DFT results

r2SCAN predicts that lithium metagermanate (Cmc21) (remark: doubtful) has a hole mass (harmonic mean over directions) of 2.758 m_e.
PBE gives ordered WGe0.2Si1.8 (Fmm2) ((001) biaxial strain, ε = -2%) a density of states within about 0.4 eV of the Fermi level of 0.157 states/eV per atom, an energy relative to the unstrained cell of 18.07 meV/atom and a mean in-plane stress, positive in tension of -10.57 GPa.
PET-OMat-S (machine-learned potential) gives β-silicon carbide (+2.4% [001] uniaxial strain) a volume of 10.6 Å³/atom. In the lab, unstrained SiC (F-43m) shows a volume of 10.35 Å³/atom (diffraction).
CHGNet 0.3.0 (machine-learned potential) predicts that spinel CdIn2O4 (Fd-3m) has a volume of 14.5 Å³/atom. Measurements on it find a volume of 13.75 Å³/atom (diffraction).